Calculated properties

According to DFT-HSE06, tetragonal CuAlSnS<sub>4</sub> (space group I-4) has a theoretical E<sub>g</sub> (direct) of 2.434 eV. At the DFT-PBEsol level, SrHfF6 (space group Fm-3m) shows an ε(0) of 5.1. According to SevenNet-0 (machine-learned potential), monoclinic In<sub>2</sub>B<sub>2</sub>O<sub>4</sub>SeS (space group Cm) has a G<sub>H</sub> of 10.10 GPa, a Hill-averaged Young's modulus of 27.39 GPa, a Poisson's ratio (Hill) of 0.356, a polycrystalline longitudinal sound velocity of 3.413 km/s, a shear sound speed (polycrystalline) of 1.612 km/s and an elastic-constant Debye temperature T<sub>D</sub> of 205.3 K. At the DFT-PBEsol level, Li3Lu2ScTe6 (space group P-31m) shows an electron band mass of 0.45 m_e. According to HISS+SOC, hexagonal Li<sub>5</sub>Ni (space group P-62m) has a DOS near E<sub>F</sub> (about ±0.2 eV) of 0.305 states/eV per atom. According to DFT-HSE06, monoclinic Ga<sub>4</sub>TeS<sub>3</sub>Se<sub>2</sub> (space group Cm) has a density of 3.993 g/cm^3, a mean distance to the closest neighbouring atom of 2.351 Å, a cell length a of 12.61 Å, a length of lattice vector b of 7.094 Å, a cell length c of 7.069 Å and an interaxial angle β in the conventional cell of 119.6 °. At the DFT-r2SCAN level, tetragonal V<sub>4</sub>CrFe (space group P4/mmm) (-1% biaxial strain in the (001) plane) shows a theoretical bandgap of 0.00 eV. At the MACE-MPA-0 (machine-learned potential) level, monoclinic Y<sub>2</sub>AuZn (space group Pm) (remark: doubtful) shows an atomic volume of 24.1 Å^3/atom. According to DFT-PBEsol, tetragonal Li<sub>2</sub>MgZnSb<sub>2</sub> (space group P-4m2) has an elastic-constant Debye temperature T<sub>D</sub> of 296.5 K. At the PET-OMat-S (machine-learned potential) level, trigonal SrSnSO<sub>6</sub> (space group P312) (remark: without LO-TO splitting) shows a maximum zone-center phonon frequency (no LO-TO splitting) of 709 cm⁻¹. At the r2SCAN+D3(BJ) level, monoclinic GaTe (space group Cm) shows an atomic volume of 30.2 Å^3/atom. Experimentally, GaTe (C2/m) has a volume of 29.94 Å³/atom (diffraction). At the DFT-HSE06 level, hexagonal Lu<sub>2</sub>TeSeH<sub>2</sub> (space group P-6m2) (2 + 2 superlattice) shows a theoretical bandgap of 2.04 eV. At the PET-OMat-S (machine-learned potential) level, orthorhombic Cd<sub>2</sub>SnO<sub>4</sub> shows an atomic volume of 13.3 Å^3/atom. In experiments on Cd2SnO4 (Pbam), the volume is 12.51 Å³/atom (diffraction). At the DFT-PBEsol level, tetragonal TiPtAl<sub>2</sub> (space group P4/mmm) (remark: without LO-TO splitting) shows a maximum zone-center phonon frequency (no LO-TO splitting) of 326 cm⁻¹. At the DFT-PBEsol level, Cs2PdH2 (space group I4/mmm) shows a theoretical bandgap of 1.33 eV. At the DFT-PBEsol level, MgCd5Te6 (space group C222) (remark: without LO-TO splitting) shows a maximum zone-center phonon frequency (no LO-TO splitting) of 248 cm⁻¹.